compound	symmetry	case	experiment	functional	remark	result
CdSnSSe	No. 25	-	-	revPBE	without LO-TO splitting	maximum zone-center phonon frequency (no LO-TO splitting) 202 cm⁻¹
ordered Sn<sub>0.25</sub>Si<sub>0.25</sub>Ge<sub>0.5</sub>O<sub>2</sub>	No. 15	-	-	r²SCAN	-	average electron effective mass 0.28 m_e
InAlSb2	P3m1	+0.75% uniaxial strain along [11-20]	-	r²SCAN	-	volume per atom 32.4 Å^3/atom
ZrWO5	I4mm	at 5 GPa	-	DFT-LDA	-	unit-cell parameter a 5.254 Å; lattice constant c 9.405 Å; volumetric mass density 4.542 g/cm3; mean nearest-neighbor separation 1.846 Å; smallest first-neighbour distance of zirconium 1.961 Å; longest Zr bond length in the first coordination shell 1.991 Å
TaLuO<sub>4</sub>	No. 115	-	-	SevenNet-l3i5 (machine-learned potential)	-	lowest q = 0 optical phonon frequency ν<sub>opt</sub> (minus sign if imaginary) -158.3 cm⁻¹
Pd<sub>2</sub>RhFe	No. 225	cell parameters taken from FeCoPd<sub>2</sub>	-	BLYP	-	mean density of states in a window of roughly ±0.2 eV centred on E<sub>F</sub> 1.451 states/eV per atom; average v<sub>F</sub> 2.506 10⁵ m/s; spin polarization P close to the Fermi level -11.07 %; highest spin magnetic moment among all atomic sites 3.132 Bohr magnetons
CuF<sub>2</sub>	No. 61	-0.5% uniaxial deformation along [100]	CuF2 (P21/c): ordered moment = 0.75 μB (for Cu, at 1.9 K, by neutron diffraction, on a powder)	r2SCAN+rVV10	-	highest spin magnetic moment among all atomic sites 0.744 Bohr magnetons; E<sub>strain</sub> 0.072 meV/atom; longitudinal stress in uniaxial tension (+) or compression (−) -0.414 GPa
MoCoSr<sub>2</sub>O<sub>6</sub>	No. 225	P = 4.5 GPa	-	GGA-PBEsol	-	theoretical electronic band gap 0.00 eV
CaMg3H8	Immm	at 1.5 GPa	-	PBE+D3(BJ)	-	theoretical smallest valence-to-conduction band gap at the same k-point 3.371 eV
CoNi3	Cmmm	+1% biaxial strain in the (001) plane	unstrained CoNi3 (alloy, Fm-3m): saturation moment per atom = 0.9625 μB (magnetic induction)	vdW-DF-cx	-	net spin moment 0.88 Bohr magnetons per atom
AlFeCrSb	No. 4	+2% uniaxial deformation along [001]	-	GGA-PBE	-	net spin moment 0.99 Bohr magnetons per atom
Mo<sub>7</sub>Ti	No. 229	-	-	GGA-PBEsol	-	theoretical electronic band gap 0.00 eV
GeSc<sub>2</sub>Se<sub>2</sub>Te<sub>2</sub>	No. 44	P = 2 GPa	-	GGA-PBE	-	volume per atom 25.7 Å^3/atom
Zr<sub>2</sub>La<sub>2</sub>O<sub>7</sub> pyrochlore	-	-2.4% uniaxial deformation along [001]	-	PET-OMAD-S (machine-learned potential)	-	E<sub>strain</sub> 3.854 meV/atom; longitudinal stress in uniaxial tension (+) or compression (−) -3.658 GPa
4H-Ge	-	biaxial ε<sub>∥</sub> = -4.5%, (0001) plane	-	PBE0	-	theoretical electronic band gap 1.09 eV
CrZnTe2	No. 166	-	-	MACE-MPA-0 (machine-learned potential)	not the ground state	ΔE<sub>f</sub> -0.12 eV atom⁻¹